Calculated properties

DFT-PBE run on orthorhombic ZnGeN2 (100) surface (space group Pna21, #33), thickness t = 11.0 Å finished: theoretical direct band gap = 0.978 eV [observed: bulk ZnGeN2 (beta-NaFeO2-type orthorhombic, Pna21): band gap 3.4 eV (powder, UV-vis diffuse reflectance)]
r²SCAN+rVV10 run on PbSnO2 (space group P4/nmm, #129) finished: theoretical direct band gap = 1.900 eV
DFT-PBE run on Sr2HfO4 (010) surface (space group Pbam, #55), thickness t = 15.5 Å (remark: doubtful) finished: theoretical direct band gap = 2.838 eV
vdW-DF-cx run on BiSbTe3 (space group C2/m, #12), sheet, N = 2 layers finished: theoretical direct band gap = 0.465 eV
rev-vdW-DF2 run on WMoTe4 (space group Pmma, #51), sheet, 1-layer finished: theoretical direct band gap = 1.111 eV
DFT (LDA) run on V2MnCoSb2 (space group R3m) (remark: doubtful: the gap is so narrow that the bands may be crossed or inverted) finished: theoretical direct band gap = 0.123 eV
DFT-r2SCAN run on CdSb (space group Pbca, #61) finished: theoretical direct band gap = 0.513 eV
PBE0@PBE run on stishovite (SiO2) (space group P42/mnm, #136), (100) facet, thickness t = 6.4 Å finished: theoretical direct band gap = 7.256 eV [observed: bulk SiO2 (P42/mnm): optical gap 8.75 eV (single crystal, 290 K, optical absorption threshold)]
DFT-HSE06 run on Na2HgO2, (110) film, with a thickness of about 7 Å finished: theoretical direct band gap = 3.421 eV
DFT (LDA) run on zircon-type HfSiO4 (110) surface, thickness t = 4.7 Å finished: theoretical direct band gap = 3.751 eV
DFT-r2SCAN run on Sc4AlN5 (space group C2/m) finished: theoretical direct band gap = 1.711 eV
DFT-PBE run on C (111) surface (space group Fd-3m, #227), hydrogen-terminated film, 16.5 Å thick finished: theoretical direct band gap = 2.642 eV [observed: bulk C (diamond, Fd-3m): smallest direct gap 7.3 eV (298 K)]
rSCAN run on BN (space group P-6m2, #187), sheet, N = 4 layers finished: theoretical direct band gap = 5.022 eV [observed: BN (hexagonal (h-BN), P63/mmc): smallest direct gap 6.4 eV (film, 300 K, photocurrent spectroscopy)]
DFT-PBEsol run on Sc2InGaO6 (space group P-3m1), (10-10) surface, 8.7 Å film finished: theoretical direct band gap = 2.141 eV
DFT (LDA) run on c-BAs (110) surface, thickness t = 11.9 Å finished: theoretical direct band gap = 1.172 eV [observed: bulk BAs (zinc blende, F-43m): smallest direct gap 4.12 eV (300 K, spectroscopic ellipsometry)]
DFT-PBEsol run on Sr2HfZrN4 (010) surface (space group C2/m, #12), thickness t = 6.7 Å finished: theoretical direct band gap = 0.999 eV
PBE+D3 run on CuPt-ordered InAlP2 (11-20) surface (space group R3m, #160), thickness t = 6.1 Å finished: theoretical direct band gap = 0.630 eV [observed: Al0.5In0.5P (alloy, F-43m): smallest direct gap 2.61 eV (film, 6e+17 carriers per cm³, p-type cladding layer in laser structure, photoreflectance)]
rev-vdW-DF2 run on WMoSe4 (space group Pmmn, #59), sheet, N = 3 layers finished: theoretical direct band gap = 1.213 eV [observed: bulk WMoSe4 (alloy, P63/mmc): smallest direct gap 1.56 eV (optical absorption at room temperature)]
DFT-PBE run on InScO3 (100) surface (space group C2/m, #12), thickness t = 5.8 Å finished: theoretical direct band gap = 1.924 eV
DFT (LDA) run on α-TeI, sheet, 1-layer finished: theoretical direct band gap = 0.633 eV [observed: bulk TeI (α, P-1): optical gap 1.32 eV (single crystal, 300 K, allowed transition, optical absorption)]
vdW-DF-cx run on orthorhombic GeS (space group Pnma), sheet, 2 layers finished: theoretical direct band gap = 1.570 eV [observed: bulk GeS (Pnma): smallest direct gap 1.7 eV (single crystal, 20 K, photoreflectance)]
PBE0@PBE run on wurtzite CdTe (space group P63mc), (11-20) surface, 6.9 Å film finished: theoretical direct band gap = 3.177 eV [observed: CdTe (P63mc): band gap 1.47 eV (film, UV-Vis absorption)]
DFT-PBEsol run on CdPbSTe (11-20) surface (space group R3m, #160), thickness t = 4.2 Å finished: theoretical direct band gap = 2.084 eV
HSE06@PBE run on GaAlAsSb (11-20) surface (space group R3m, #160), thickness t = 6.3 Å finished: theoretical direct band gap = 0.840 eV